First-principles data

We ran PBEsol on ordered InP<sub>0.2</sub>As<sub>0.8</sub> in I-4m2, no. 119 and found that its theoretical density is 5.427 g cm⁻³, its avg. NN distance r<sub>NN</sub> is 2.614 Å, its cell parameter a is 4.291 Å, its length of lattice vector c is 30.07 Å and its avg. NN distance at the In site (4 neighbors) is 2.620 Å.
We ran PBE on Mn<sub>2</sub>NiHgAl<sub>4</sub> in Pmmm, no. 47 and found that its volume is 14.4 Å3/atom.
When WMoTa<sub>2</sub>S<sub>8</sub> in P3m1, no. 156 (-1% biaxial strain in the (0001) plane) is calculated with r2SCAN, the electronic density of states near the Fermi level (within about 0.4 eV) is 0.304 states/eV per atom.
We ran r²SCAN+D3(BJ) on Hg<sub>2</sub>Cd<sub>4</sub>Se<sub>3</sub>Te<sub>3</sub> in P3m1, no. 156 (remark: without LO-TO splitting) and found that its highest optical phonon frequency at Γ is 194 1/cm.
When ordered ZnS<sub>0.5</sub>Se<sub>0.5</sub> in P3m1, no. 156 (+1.6% biaxial strain in the (0001) plane) is calculated with LAK, the calculated bandgap is 2.49 eV.
We ran SevenNet-0 (machine-learned potential) on AlB<sub>4</sub>N<sub>5</sub> in R3m, no. 160 and found that its lowest zone-center optical phonon frequency (negative if imaginary) is 157.5 1/cm.
When Na<sub>6</sub>AsBi in P-6m2, no. 187 is calculated with SevenNet-0 (machine-learned potential) (remark: without LO-TO splitting), the highest optical phonon frequency at Γ is 175 1/cm.
We ran optB88-vdW on ordered Hf<sub>0.75</sub>Ti<sub>0.25</sub>N in R-3m, no. 166 (+3% biaxial strain in the (0001) plane) and found that its volume is 11.7 Å3/atom.
We ran RPBE on cubic calcium zirconium trioxide in Pm-3m, no. 221 and found that its volume is 14.5 Å3/atom. As measured, it has a volume of 12.99 Å³/atom (diffraction).
When CsRbMn<sub>2</sub>O<sub>3</sub> in Pnma, no. 62 is calculated with r2SCAN, the magnetic moment is 0.00 μB/atom.
When Sr<sub>3</sub>ZrHfTiO<sub>9</sub> in Amm2, no. 38 (at 12 GPa) is calculated with r2SCAN, the cell parameter a is 3.984 Å, the lattice parameter b is 5.618 Å, the length of lattice vector c is 16.90 Å, the theoretical density is 6.361 g cm⁻³, the avg. NN distance r<sub>NN</sub> is 2.098 Å and the d<sub>min</sub>(Sr–first shell) is 2.620 Å.
When elemental iron in I4/mmm, no. 139 (+0.8% biaxial strain in the (001) plane) is calculated with LDA, the magnetic moment is 0.00 μB/atom. As measured, Fe (bct, I4/mmm) has a saturation moment per atom of 2.2 μB (40 K, 0.8 nm film on MgO(001), Au capped, polarised neutron reflection).
When SnGe7Se8 in Cm is calculated with rVV10, the harmonic mean of the directional hole effective masses is 0.411 m₀, the G<sub>VRH</sub> is 14.73 GPa, the polycrystalline Young's modulus (Hill) is 37.72 GPa and the Poisson's ratio (Hill) is 0.281.
We ran PBE on Ga2Al2GeO8 in C2/m (+2.4% uniaxial strain along [001]) and found that its ΔE vs. the undeformed cell is 4.008 meV/atom and its σ<sub>uniaxial</sub> (tensile > 0) is 5.053 GPa.
We ran LDA on ordered Al<sub>0.75</sub>In<sub>0.25</sub>N in Pm-3m, no. 221 (at 9 GPa) and found that its m<sub>e</sub>* is 0.37 m₀.
We ran PET-OMat-S (machine-learned potential) on FeNi<sub>3</sub>B<sub>2</sub> in Fmm2, no. 42 and found that its bulk modulus K is 246 GPa.
When diniobium pentoxide in P2/m, no. 10 is calculated with optB88-vdW, the calculated bandgap is 1.58 eV. Experiment gives it a band gap of 3.1 eV (monoclinic, powder, diffuse reflectance spectroscopy).
When TiPbSb₂ in R3m is calculated with vdW-DF-cx, the lowest zone-center optical phonon frequency (negative if imaginary) is 18.96 1/cm.
We ran MEAM (force field) on Ti in P6/mmm (+2% biaxial strain in the (10-10) plane) and found that its volume is 17.9 Å3/atom. Experiment gives unstrained Ti (P63/mmc) a volume of 17.66 Å³/atom (diffraction).
We ran SevenNet-0 (machine-learned potential) on Au2PdSn in Fm-3m and found that its volume is 18.9 Å3/atom.
We ran r2SCAN on TiRuNi<sub>2</sub>Si<sub>8</sub> in P2/m, no. 10 (at 4 GPa) and found that its first-shell Ru bond distance (max.) is 2.654 Å and its volume change is -2.428 %.
When ordered GaSe<sub>0.25</sub>S<sub>0.75</sub> in Pm, no. 6 is calculated with PET-MAD-S 1.6 (machine-learned potential) (remark: doubtful: it relaxed to a cell whose proportions differ from the given one's by over 8%; without LO-TO splitting), the highest optical phonon frequency at Γ is 393 1/cm.
When LiGe<sub>2</sub>N<sub>3</sub> in Cmc2<sub>1</sub>, no. 36 is calculated with LDA, the harmonic mean of the directional hole effective masses is 0.812 m₀.
When TiAl in P3m1 is calculated with PBE, the electronic density of states near the Fermi level (within about 0.2 eV) is 0.879 states/eV per atom.